PuGe3 [Pm-3m, #221] by SCAN+rVV10 (remark: not the ground state) -> total magnetic moment per atom 1.26 Bohr magnetons per atom
scheelite calcium tungstate by r2SCAN -> volume 13.1 A^3/atom [experiment: volume = 13.03 Å³/atom (diffraction)]
barium manganese arsenide [I4/mmm, #139] by LDA (VWN) -> density of electronic states g(E) within roughly 0.2 eV on either side of the Fermi level 0.354 states/eV per atom, largest single-site spin moment (m_max) 3.006 μ_B [experiment: ordered moment = 3.88 μB (tetragonal ThCr2Si2-type, for Mn, 10 K, neutron powder diffraction)]
Li2MnSiSe4 [I-42m, #121] by PBEsol -> volume 22.5 A^3/atom
double perovskite Ba2MgUO6 by PBEsol -> volume 14.5 A^3/atom
Mo4AlRuN2 [P-6m2, #187], ε_[11-20] = -1%, uniaxial by MACE-MPA-0 (machine-learned potential) -> volume 12.4 A^3/atom
MgCd6S7 [R3m], +0.75% biaxial strain in the (0001) plane by r2SCAN -> hole effective mass (harmonic mean over directions) 0.496 m_e, E_strain 0.673 meV/atom, average in-plane stress (tensile positive) 0.720 GPa
Hg6S2SeTe3 [P3m1, #156] by SevenNet-l3i5 (machine-learned potential) -> c44 8.35 GPa, ν (Hill average) 0.383, polycrystalline longitudinal sound velocity 2.568 km s⁻¹, transverse sound velocity vt of the polycrystalline aggregate 1.120 km s⁻¹, θD^el 117.8 K